First-principles data

Formula, Symmetry, System, experiment, Theory, Remark, Result
MnPdO4 (manganese palladium oxide), -, "Cl at the O position (next to 2 Mn and 1 Pd) in a sheet, site fraction 1/24", -, r2SCAN+rVV10, not the ground state, total magnetization of the cell 17 μB; maximum local spin moment 2.697 μB
CaMgLaAg, P4mm, "(110) surface, 8.0 Å film", -, HSE06, -, density of states N(E) averaged over approximately E_F ± 0.2 eV 0.667 states/eV per atom
LaY3Lu2N6 (lanthanum yttrium lutetium nitride), C2, -, -, HSE06, doubtful: it includes the strain energy of another functional's geometry, formation enthalpy -1.78 eV/atom
Nb2Ti3C5 (niobium titanium carbide), C2/m, "neutral Nb-on-Ti antisite defect (site 1 of 2), 30-atom simulation cell", -, r2SCAN+SOC, -, density of states N(E) averaged over approximately E_F ± 0.4 eV 0.288 states/eV per atom
intermetallic Ti6RhCu, I4/mmm, "(100) surface, 8.5-Å-thick slab", -, PBEsol, -, work function φ 4.12 eV
ordered MoAs0.5P0.5, Pmc21, -, -, r2SCAN, -, average distance from P to its 8 nearest neighbors 2.635 Å
Hf2AlSi2, Immm, "(100) surface, 3.8 Å film", -, r2SCAN, "doubtful: the cells may differ in a second way, such as a distortion that only some of them made, so their differences needn't come from the stated change", specific surface energy 1.80 J/m2
defect chalcopyrite HgAl2S4, -, "neutral vacancy on the Al sublattice (site 1 of 2), 35-atom supercell, elemental reference states", -, PBEsol, doubtful, ΔE_f 6.48 eV
Ga4Al3N7, Cm, "Mn substituting for Al (site 2 of 3), 16.7% Mn", -, r2SCAN+rVV10, -, total magnetization of the cell 4 μB; maximum local spin moment 3.314 μB
intermetallic Sc2ZnAl2, P4/mbm, -, -, PET-OMat-S (machine-learned potential), -, lowest zone-center optical phonon frequency (negative if imaginary) 46.23 cm-1
Hf2 S2 Se4 Ta1, P3m1, -, -, r2SCAN+D3(BJ), -, unit-cell edge length a 3.624 Å; unit-cell parameter c 18.32 Å
Co2FeAl, Fm-3m, -, "CoFe0.5Al0.5 (Pm-3m): ordered moment = 2.68 μB (film, 10 nm, for Fe, 300 K, XMCD sum rules)", r2SCAN, -, density of states N(E) averaged over approximately E_F ± 0.4 eV 0.359 states/eV per atom; spin polarization around the Fermi energy 4.12 %; maximum local spin moment 2.898 μB
Cs2CeCl6, P-3m1, "(0001) surface, 12.0 Å film", -, r2SCAN, -, specific surface energy 0.08 J/m2
intermetallic AgAl3, P4/nmm, "(100) surface, 7.2-Å-thick slab", -, PBEsol, doubtful, density of states N(E) averaged over approximately E_F ± 0.2 eV 0.458 states/eV per atom
Zr2TiSe6, P-31m, -, -, PET-OMAD-S (machine-learned potential), doubtful: it includes the strain energy of another functional's geometry, formation enthalpy -1.26 eV/atom
YCuO3 (yttrium copper oxide), Pbcm, "(010) surface, 18.2-Å-thick slab", -, r2SCAN+rVV10, -, specific surface energy 1.39 J/m2